| compound | symmetry | system | method | remark | cell volume per atom [Å^3/atom] | measured |
|---|---|---|---|---|---|---|
| hexagonal Ni2AsBr | P-6m2, hexagonal | - | SevenNet-0 (machine-learned potential) | doubtful: it relaxed to a cell whose proportions differ from the given one's by over 8% | 17 | - |
| Ti$_3$ZrO$_8$ | No. 21 | (010) biaxial strain, ε = +3% | PET-OMat-S (machine-learned potential) | - | 13 | - |
| TaAs2 | I4/mmm | - | LDA | - | 16 | - |
| Au4C3 | R-3m | at 7.5 GPa | PBEsol | - | 13 | - |
| HfPbO$_2$S | No. 25 | P = 8 GPa | PBEsol | - | 16 | - |
| Te$_2$MoO$_9$ | No. 123 | P = 7.5 GPa | MACE-MPA-0 (machine-learned potential) | - | 13 | - |
| In$_2$Te$_5$ (diindium pentatelluride) | No. 87 | - | PET-MAD-S 1.6 (machine-learned potential) | - | 36 | In2Te5 (C2/c): volume = 35.19 Å³/atom (diffraction) |
| Ga$_4$P$_3$As | No. 8 | - | r2SCAN+D3(BJ) | - | 21 | - |
| MoHfCN | No. 160 | - | AM05 | - | 11 | - |
| antifluorite Na2S | Fm-3m | - | PBE+D4 | - | 23 | volume = 23.39 Å³/atom (diffraction) |
| ZrTe (zirconium monotelluride) | No. 187 | (0001) biaxial strain, ε = +0.75% | LDA | - | 23 | unstrained ZrTe (P-6m2): volume = 23.68 Å³/atom (diffraction) |
| vanadium dioxide(R) | - | (110) biaxial strain, ε = +2.25% | PBEsol | - | 10 | unstrained VO2 (P42/mnm): volume = 9.77 Å³/atom (diffraction) |
| L12 trinickel aluminide | - | [001] axis strained uniaxially by +2.4% | MACE-MPA-0 (machine-learned potential) | - | 11 | - |
| Li2TaNbO6 | R3 | +2% biaxial strain in the (0001) plane | PET-MAD-S 1.6 (machine-learned potential) | - | 11 | - |
| Hf$_2$N (dihafnium nitride) | No. 136 | (001) biaxial strain, ε = +2.25% | PBEsol | - | 16 | - |
| Sc2InHf2N5 | R-3m | -1% uniaxial strain along [11-20] | MACE-MPA-0 (machine-learned potential) | - | 13 | - |
| rutile HfO2 | P42/mnm | +1.6% biaxial strain in the (001) plane | rSCAN | - | 13 | unstrained HfO2 (P21/c): volume = 11.53 Å³/atom (diffraction) |
| BiCuK$_2$I$_6$ | No. 225 | - | PBEsol | - | 39 | - |
| GeSi$_2$N$_4$ | No. 6 | (100) biaxial strain, ε = -1.2% | GFN1-xTB (tight binding) | - | 12 | - |
| MoWS$_2$Te$_2$ | No. 187 | (0001) biaxial strain, ε = -1.6% | rVV10 | - | 22 | - |
| Cr$_2$O$_3$ (chromium(III) oxide) | No. 167 | (11$\bar{2}$0) biaxial strain, ε = -0.5% | PET-OMat-S (machine-learned potential) | - | 10 | unstrained Cr2O3 (R-3c): volume = 9.66 Å³/atom (diffraction) |
| AlGaIn2O6 | R3, no. 146 | +1.2% uniaxial strain along [1-100] | MACE-MPA-0 (machine-learned potential) | - | 11 | - |
| In$_6$Sb$_5$Bi | No. 115 | - | PET-OMAD-S (machine-learned potential) | - | 35 | - |
| SiO2 | I4/mmm | +1% biaxial strain in the (001) plane | PBE | - | 18 | unstrained SiO2 (P3221): volume = 12.55 Å³/atom (diffraction) |